First-principles data

Within PBEsol, Au2GeSTe2 (space group P3m1) is found to have an atomic volume of 21.6 Å3/atom.

chalcopyrite lithium indium diselenide was studied in PET-MAD-S 1.6+D3(BJ) (machine-learned potential), where its atomic volume equals 25.7 Å3/atom.

Within SevenNet-0 (machine-learned potential), TiNbCu6 (space group P4/mmm, no. 123) is found to have an atomic volume of 13.3 Å3/atom.

AlAsSiSe (space group P3m1, no. 156) was studied in r2SCAN+D3(BJ), where its atomic volume equals 23.9 Å3/atom.

Within r2SCAN+D3(BJ), ordered SnS1.5Te0.5 (space group P-3m1, no. 164) is found to have an atomic volume of 25.7 Å3/atom.

strontium lutetium oxide (space group Fd-3m, no. 227) was studied in r²SCAN, where its atomic volume equals 15.8 Å3/atom.

CdI2-type SiS2 (space group P-3m1) was studied in PBEsol+D3(BJ), where its atomic volume equals 16.9 Å3/atom. As measured, SiS2 (I-42d) has a volume of 21.34 Å³/atom (diffraction).

barium cyanamide (space group R-3m, no. 166) was studied in vdW-DF2, where its atomic volume equals 21.4 Å3/atom.

Within LDA, PbSnSeS (space group Pmm2, no. 25) (+3% biaxial strain in the (100) plane) is found to have an atomic volume of 26.2 Å3/atom.

CrFeCoPb (space group F-43m, no. 216) was studied in PBEsol, where its atomic volume equals 13.4 Å3/atom.

Nb2S (space group P4/nmm, no. 129) was studied in GFN1-xTB (tight binding), where its atomic volume equals 16.9 Å3/atom.

Within PET-OMat-S (machine-learned potential), cesium niobate (space group R3m, no. 160) is found to have an atomic volume of 16.1 Å3/atom. In experiments on CsNbO3 (P21/c), the volume is 18.67 Å³/atom (diffraction).